Computed values

At the HSE06 level, MgZnPI (P3m1) (+1.6% biaxial strain in the (0001) plane, other dimensions held) shows a computed band gap of 1.67 eV.
At the PBE level, Ti2NbW3Al10 (P4mm, No. 99) shows a D(E) averaged from about 0.4 eV below to about 0.4 eV above EF of 0.495 states/eV per atom.
According to PBE, Nb2WMoO8 (C2/m, No. 12) ((100)-plane biaxial strain: +2.4%, cell clamped out of plane) has a D(E) averaged from about 0.4 eV below to about 0.4 eV above EF of 0.465 states/eV per atom, a spin polarization near the Fermi level of -5.40 %, a largest atomic spin magnetic moment of 0.762 Bohr magnetons, a strain energy of 19.57 meV/atom and an average in-plane normal stress (+ tensile, − compressive) of 10.61 GPa.
At the r2SCAN level, Ir2Cu3Al3 (C2/m, No. 12) shows an atomic volume of 13.1 A^3/atom.
According to HSE06@PBE, Mg3Se2S (Cmc21) (+1.5% biaxial strain in the (010) plane) has a computed band gap of 3.76 eV.
At the PBE level, Al4SbAs3 (P-43m, No. 215) (+1.5% (001) biaxial strain) shows an atomic volume of 25.5 A^3/atom.
At the PBEsol level, AgCuAl (Imm2, No. 44) (at a pressure of 3 GPa) shows an a of 3.000 Å, a unit-cell edge length b of 3.213 Å, a cell parameter along the c axis of 8.604 Å, a density ρ of 7.945 g cm⁻³, an average nearest-neighbor distance ⟨dNN⟩ of 2.575 Å and a shortest Ag–X distance (X in the first shell) of 2.675 Å.
At the PBE+D3(BJ) level, Ti2Sn3S10 (C2/m) shows an a of 21.56 Å, a unit-cell edge length b of 3.558 Å, a cell parameter along the c axis of 8.541 Å, a density ρ of 4.074 g cm⁻³, an average nearest-neighbor distance ⟨dNN⟩ of 2.470 Å and a β (conventional cell) of 106.0 degrees.
According to PBEsol, HfPtS4 (P-4m2, No. 115) has a computed band gap of 0.00 eV.
According to PBE, ZrGeTe (P4/nmm, No. 129) has an atomic volume of 22.9 A^3/atom. As measured, it has a volume of 21.42 Å³/atom (diffraction).
According to SevenNet-l3i5 (machine-learned potential), PbZnSSe (R3m, No. 160) (remark: doubtful: it relaxed to a cell whose proportions differ from the given one's by over 8%) has an elastic stiffness c11 of 19.67 GPa, an elastic stiffness c12 of 75.34 GPa, an elastic stiffness c13 of 4.42 GPa, an elastic stiffness c33 of 19.02 GPa and an elastic stiffness c44 of -19.02 GPa.
At the PBE level, Zr3Au (Pm-3n, No. 223) (lattice parameters set to Ta3Au values) shows a computed band gap of 0.00 eV. In the lab, unstrained Zr3Au (Pm-3n) shows a band gap of 0 eV (a metal, no gap).